Calculated properties

formula & space group & system & theory & result & observed \\
\hline
Li6TlSb & R-3m & - & PBEsol & ρ$_{ph}$(300 K) along the most conductive axis 25.24 uOhm cm; ρ$_{max}$/ρ$_{min}$ over crystal directions 1.04; resistivity due to phonon scattering at 77 K, calculated with Ziman's formula 4.54 uOhm cm; phonon-limited (1/ρ)(dρ/dT) at T = 300 K 0.37 % per K; τ$_{Drude}$(300 K) 8.6 fs; DFT-PBEsol intraband plasma frequency 4.73 eV & - \\
Ca-Mg-Pd compound CaMg$_5$Pd$_2$ & Amm2 & - & PBEsol & formation energy from the elements -0.41 eV atom⁻¹ & - \\
ScOBr (scandium oxybromide) & Pmmn & - & r2SCAN+D4 & calculated E$_g$ (direct) 3.85 eV & - \\
LiSbS$_2$ & P4$_1$2$_1$2 & - & r2SCAN+rVV10 & m$_h$* along the heaviest direction 0.72 m_0; separation ΔE between the top valence band and the next lower band at the hole band edge 0.28 eV; minimum energy separation to the next conduction band for states near the CBM 0.00 eV; minimum VB1–VB2 splitting over states near the VBM 0.07 eV; mean effective mass m* of the heavier charge carrier 0.36 m_0 & - \\
rock-salt lead telluride & Fm$\bar{3}$m & - & PET-MAD, in a cluster expansion on structures that the potential relaxed and DFT didn't & antisite fraction at 1000 K from an MLIP-based cluster expansion 0.0 % & - \\
CsNb9S18 & P-6m2 & wavelength: 555, thickness: 200 & PBEsol & smallest principal plasma frequency ħω_p 0.06 eV; ω$_p$,mid/ω$_p$,max (principal values) 1; optical transmission window width above the lowest-energy plasmon 0.66 eV; reflectance at 555 nm 22 %; plasmonic FOM (−Re ε/Im ε) at 555 nm 0.00; L* 55 & - \\
AlSbO$_3$ & R$\bar{3}$ & - & r2SCAN+D4 & net magnetization 0.00 μB/atom & - \\
Cs$_2$NaSbF$_6$ & Fm$\bar{3}$m & - & HSE06 & calculated bandgap 5.48 eV & - \\
lithium thallium yttrium chloride LiTl$_2$YCl$_6$ & Fm$\bar{3}$m & - & r2SCAN & ε$_∞$ 3.43; wavenumber of the lowest optical phonon at the Γ point -54 1/cm; top of the phonon spectrum at Γ with the LO–TO correction applied 314 1/cm & - \\
Li3PO2S2 & P21/c & - & HSE06 & calculated bandgap 4.88 eV & - \\
PtZnSi & F-43m & compare: structure & LDA against the same structure & total energy in the local density approximation minus that of the lower structure in the attempt's report 64 meV per atom & - \\
lithium calcium niobium nitride LiCa$_3$NbN$_4$ & C2/c & - & r2SCAN & formation energy from the elements -1.21 eV atom⁻¹ & - \\
NaCo(CO₃)₂ & #167 & - & r2SCAN & mass per unit volume 3.45 g/cm³; E$_{hull}$ (compound itself excluded from the hull) -25 meV per atom; cohesive energy of the solid 5.34 eV atom⁻¹ & - \\
bismuth scandium molybdenum oxide BiScMoO$_6$ & Pca2$_1$ & - & r2SCAN & minimum principal converse piezoelectric coefficient d with the field along the polar axis 0.3 pC/N; largest squared coupling factor of the thickness-shear mode 12.6 %; maximum e$_{31}$,f 1.09 C m⁻²; maximum energy harvesting figure of merit e$_{31}$,f²/ε 5.9 GPa & - \\
monoclinic lithium stannate & - & - & r2SCAN & volume 9.9 Å^3/atom & - \\
potassium sodium lead oxide KNa$_3$Pb$_4$O$_6$ & R3 & - & r2SCAN & formation energy from the elements -1.38 eV atom⁻¹ & - \\
gold gallium antimonide Au$_5$Ga$_4$Sb$_3$ & R$\bar{3}$m & wavelength: 633, thickness: 10 & PBEsol & b* color value (+ yellow, − blue) 1; C*$_{ab}$ 1; integrated solar absorptance A$_{sol}$ of an optically flat surface 20 %; light transmittance τ$_v$ of a layer of thickness 10 nm under daylight illumination 19 %; width of the hyperbolic energy window 0.00 eV; reflectance difference between polarizations at 633 nm 0 points & - \\
Li-Ti-Pt compound LiTiPt$_2$ & Fm$\bar{3}$m & - & r2SCAN & width of the hyperbolic energy window 0.00 eV; C*$_{ab}$ 4; L* 75; a* (redness/greenness) 1; b* color value (+ yellow, − blue) -4; smallest principal plasma frequency ħω_p 6.53 eV & - \\
Nb-Fe-Pt compound NbFePt$_2$ & P4/mmm & - & r2SCAN & net magnetization 0.00 μB/atom & - \\
lithium tantalum tungsten oxide LiTaWO$_6$ & R3 & - & r2SCAN & largest squared coupling factor of the longitudinal thickness mode 38.7 %; maximum longitudinal piezoelectric strain coefficient 56.1 pC/N; maximum longitudinal piezoelectric constant e$_{33}$ 6.51 C m⁻²; maximum e$_{31}$,f 6.40 C m⁻²; piezoelectric voltage coefficient g$_{33}$ along the direction of its maximum 67.4 mV m/N; maximum energy harvesting figure of merit e$_{31}$,f²/ε 69.6 GPa & - \\
In$_4$Sb$_3$Te & P$\bar{4}$3m & - & PBEsol, Reuss's bound at 300 K & B$_R$ (300 K, PBEsol) 36.6 GPa & - \\
BiSBr (bismuth sulfobromide) & Pmmn & - & HSE06+D3 & volume 29.1 Å^3/atom & BiSBr (Pnma): volume 26.00 Å³/atom (diffraction) \\
Zr$_2$HS$_3$Br$_3$ & P1 & - & HSE06 & calculated E$_g$ (direct) 3.18 eV & - \\
scandium zirconium oxide Sc$_2$ZrO$_5$ & P$\bar{1}$ & - & LDA & volume 11.3 Å^3/atom & - \\
Nb$_2$CS$_2$ & R$\bar{3}$m & - & r2SCAN & formation energy from the elements -1.03 eV atom⁻¹ & - \\
LiAuZn2 & Fm-3m & - & r2SCAN & volume 14.5 Å^3/atom & - \\
radium barium antimonide RaBaSb & I4/mmm & - & isotropic Eliashberg theory in PBEsol & isotropic Eliashberg T$_c$ 1.0 K & - \\
CsFe2As2 & I4/mmm & - & PBEsol & formation energy from the elements -0.30 eV atom⁻¹ & - \\
scandium hafnium carbide ScHfC$_2$ & R$\bar{3}$m & - & r2SCAN & electrical resistivity at 300 K 9.1 uOhm cm & - \\
LiCaNi₂N₂ & #115 & - & r2SCAN & mass per unit volume 4.21 g/cm³; cohesive energy of the solid 4.24 eV atom⁻¹; N(E$_F$) 0.409 per eV per atom & - \\
Rb$_2$WO$_4$ (rubidium tungstate) & Fd$\bar{3}$m & - & r2SCAN & net magnetization 0.00 μB/atom & - \\
Li-Tm-Zn compound Li$_2$Tm$_2$Zn$_{15}$ & R$\bar{3}$m & - & r2SCAN & formation energy from the elements -0.28 eV atom⁻¹ & - \\